| compound | space group | case | theory | remark | result | experimental value |
|---|---|---|---|---|---|---|
| ReO3-type tungsten trioxide | - | - | DFT-PBEsol | - | Poisson's ratio νH in the Hill approximation 0.275; polycrystalline longitudinal sound velocity 7.769 km s⁻¹; isotropic aggregate VS 4.328 km s⁻¹; Debye temperature derived from elastic moduli 598.1 K | WO3 (phase not stated): Debye temperature = 380 K (1 to 55 K, calorimetric, heat capacity) |
| Rb2TaCl6 | Fm-3m | - | DFT-PBEsol | - | Poisson's ratio νH in the Hill approximation 0.260; polycrystalline longitudinal sound velocity 2.575 km s⁻¹; isotropic aggregate VS 1.467 km s⁻¹; Debye temperature derived from elastic moduli 161.2 K | - |
| GaRu3C | Pm-3m | - | DFT-PBE | - | Poisson's ratio νH in the Hill approximation 0.285; polycrystalline longitudinal sound velocity 6.478 km s⁻¹; isotropic aggregate VS 3.554 km s⁻¹; Debye temperature derived from elastic moduli 502.1 K | - |
| fluorite cadmium fluoride | Fm-3m | - | DFT (LDA) | - | Poisson's ratio νH in the Hill approximation 0.373; polycrystalline longitudinal sound velocity 5.177 km s⁻¹; isotropic aggregate VS 2.329 km s⁻¹; Debye temperature derived from elastic moduli 337.0 K | Poisson's ratio = 0.358 (fluorite, 295 K, Hill average of single-crystal constants, ultrasonic pulse), longitudinal speed of sound = 4.829 km/s (fluorite, 295 K, Hill average of single-crystal constants, ultrasonic pulse), transverse speed of sound = 2.274 km/s (fluorite, 295 K, Hill average of single-crystal constants, ultrasonic pulse), Debye temperature = 328 K |
| diamond cubic silicon | Fd-3m | - | DFT-PBE | - | Poisson's ratio νH in the Hill approximation 0.204; estimated Vickers hardness (empirical correlation) 9.707 GPa; polycrystalline longitudinal sound velocity 8.702 km s⁻¹; isotropic aggregate VS 5.306 km s⁻¹; Debye temperature derived from elastic moduli 638.3 K | Poisson's ratio = 0.22 (298 K), Knoop hardness = 1150 kgf/mm² (cubic, 298 K), longitudinal speed of sound = 9.04 km/s, transverse speed of sound = 5.34 km/s, Debye temperature = 640 K (diamond, 300 K) |
| Hf3TiN4 | Pm-3m | - | DFT-PBEsol | - | Poisson's ratio νH in the Hill approximation 0.244; polycrystalline longitudinal sound velocity 6.609 km s⁻¹; isotropic aggregate VS 3.845 km s⁻¹; Debye temperature derived from elastic moduli 572.6 K | - |
| PbSrTi2O6 | Fm-3m | on the lattice of BaSrTi2O6 | DFT (LDA) | - | Poisson's ratio νH in the Hill approximation 0.255; polycrystalline longitudinal sound velocity 6.905 km s⁻¹; isotropic aggregate VS 3.959 km s⁻¹; Debye temperature derived from elastic moduli 572.8 K | - |
| zincblende magnesium selenide | - | - | DFT-PBEsol | - | Poisson's ratio νH in the Hill approximation 0.358; polycrystalline longitudinal sound velocity 4.544 km s⁻¹; isotropic aggregate VS 2.135 km s⁻¹; Debye temperature derived from elastic moduli 241.1 K | - |
| CsRbSnCl6 | F-43m | - | optB88-vdW | - | Poisson's ratio νH in the Hill approximation 0.289; polycrystalline longitudinal sound velocity 2.869 km s⁻¹; isotropic aggregate VS 1.562 km s⁻¹; Debye temperature derived from elastic moduli 167.7 K | - |
| germanium-I | - | - | DFT (r2SCAN) | - | Poisson's ratio νH in the Hill approximation 0.199; estimated Vickers hardness (empirical correlation) 8.332 GPa; polycrystalline longitudinal sound velocity 5.280 km s⁻¹; isotropic aggregate VS 3.237 km s⁻¹; Debye temperature derived from elastic moduli 374.6 K | Poisson's ratio = 0.27 (298 K), microindentation hardness = 800 kgf/mm², or 7.85 GPa (single crystal), longitudinal speed of sound = 5.41 km/s, transverse speed of sound = 3.1 km/s (293 K), Debye temperature = 374 K (diamond, 300 K) |
| rock-salt hafnium carbide | Fm-3m | - | DFT-PBE | - | Poisson's ratio νH in the Hill approximation 0.189; polycrystalline longitudinal sound velocity 6.230 km s⁻¹; isotropic aggregate VS 3.860 km s⁻¹; Debye temperature derived from elastic moduli 546.3 K | Poisson's ratio = 0.18 (cubic), Debye temperature = 549 K (NaCl type, calorimetric) |
| barium aluminum tantalate | Fm-3m | started as Fm-3m | RPBE | - | Poisson's ratio νH in the Hill approximation 0.240; polycrystalline longitudinal sound velocity 6.146 km s⁻¹; isotropic aggregate VS 3.595 km s⁻¹; Debye temperature derived from elastic moduli 501.5 K | - |
| barium bromide | Fm-3m | on the lattice of BaCl2 | DFT-PBE | - | Poisson's ratio νH in the Hill approximation 0.389; polycrystalline longitudinal sound velocity 3.543 km s⁻¹; isotropic aggregate VS 1.508 km s⁻¹; Debye temperature derived from elastic moduli 157.2 K | - |
| C15 TaV2 | Fd-3m | - | DFT (r2SCAN) | - | Poisson's ratio νH in the Hill approximation 0.438; polycrystalline longitudinal sound velocity 4.817 km s⁻¹; isotropic aggregate VS 1.602 km s⁻¹; Debye temperature derived from elastic moduli 220.5 K | Poisson's ratio = 0.375 (300 K, resonant ultrasound spectroscopy), Debye temperature = 295 K (polycrystal, from elastic constants, resonant ultrasound spectroscopy) |
| h-scandium nitride | P63/mmc | - | DFT-PBE | doubtful | Poisson's ratio νH in the Hill approximation 0.310; polycrystalline longitudinal sound velocity 8.394 km s⁻¹ | - |
| rock-salt ScAs | Fm-3m | - | DFT (LDA) | - | Poisson's ratio νH in the Hill approximation 0.246; polycrystalline longitudinal sound velocity 5.924 km s⁻¹; isotropic aggregate VS 3.438 km s⁻¹; Debye temperature derived from elastic moduli 424.0 K | - |
| half-Heusler YNiSb | - | - | DFT-PBEsol | - | Poisson's ratio νH in the Hill approximation 0.245; polycrystalline longitudinal sound velocity 5.034 km s⁻¹; isotropic aggregate VS 2.926 km s⁻¹; Debye temperature derived from elastic moduli 352.9 K | - |
| rock-salt lithium hydride | - | - | DFT-PBEsol | - | Poisson's ratio νH in the Hill approximation 0.068; polycrystalline longitudinal sound velocity 10.82 km s⁻¹; isotropic aggregate VS 7.367 km s⁻¹; Debye temperature derived from elastic moduli 1204 K | Poisson's ratio = 0.086 (polycrystal, 298 K, 7Li isotope, ultrasound), longitudinal speed of sound = 10.05 km/s (polycrystal, 298 K, 7Li isotope, ultrasound), transverse speed of sound = 6.7 km/s (polycrystal, 298 K, 7Li isotope, shock waves), Debye temperature = 1083 K (300 K, from elastic constants, from ultrasonic elastic constants) |
| ZB gallium arsenide | - | - | DFT-PBE | - | Poisson's ratio νH in the Hill approximation 0.228; estimated Vickers hardness (empirical correlation) 6.130 GPa; polycrystalline longitudinal sound velocity 4.769 km s⁻¹; isotropic aggregate VS 2.832 km s⁻¹; Debye temperature derived from elastic moduli 324.9 K | Poisson's ratio = 0.24, Vickers hardness = 7.5 GPa (sphalerite, 50 g load), longitudinal speed of sound = 5.24 km/s, transverse speed of sound = 3.35 km/s (300 K), Debye temperature = 345 K (calorimetric, low-temperature T^3 limit of the heat capacity) |
| SrWO3 | Pm-3m | - | DFT (r2SCAN) | - | Poisson's ratio νH in the Hill approximation 0.326; polycrystalline longitudinal sound velocity 6.223 km s⁻¹; isotropic aggregate VS 3.165 km s⁻¹; Debye temperature derived from elastic moduli 452.5 K | - |
| CsCl-type cesium iodide | Pm-3m | - | PBE+D3(BJ) | - | Poisson's ratio νH in the Hill approximation 0.241; polycrystalline longitudinal sound velocity 2.207 km s⁻¹; isotropic aggregate VS 1.290 km s⁻¹; Debye temperature derived from elastic moduli 117.5 K | Poisson's ratio = 0.26 (CsCl type), longitudinal speed of sound = 2.212 km/s (CsCl structure, polycrystal, derived from elastic constants and density, VRH average), transverse speed of sound = 1.267 km/s (CsCl structure, polycrystal, derived from elastic constants and density, VRH average), Debye temperature = 114 K (from elastic constants) |
| rock-salt indium nitride | - | - | DFT (r2SCAN) | - | Poisson's ratio νH in the Hill approximation 0.256; polycrystalline longitudinal sound velocity 6.282 km s⁻¹; isotropic aggregate VS 3.599 km s⁻¹; Debye temperature derived from elastic moduli 511.3 K | InN (wurtzite, P63mc): Debye temperature = 660 K (calorimetric, calorimetry) |
| W3Al | Pm-3n | - | DFT (r2SCAN) | - | Poisson's ratio νH in the Hill approximation 0.257; polycrystalline longitudinal sound velocity 5.511 km s⁻¹; isotropic aggregate VS 3.152 km s⁻¹; Debye temperature derived from elastic moduli 419.5 K | - |
| cubic perovskite NiAgF3 | Pm-3m | - | DFT-PBEsol | doubtful | Poisson's ratio νH in the Hill approximation 0.389; polycrystalline longitudinal sound velocity 4.795 km s⁻¹; isotropic aggregate VS 2.047 km s⁻¹; Debye temperature derived from elastic moduli 302.7 K | - |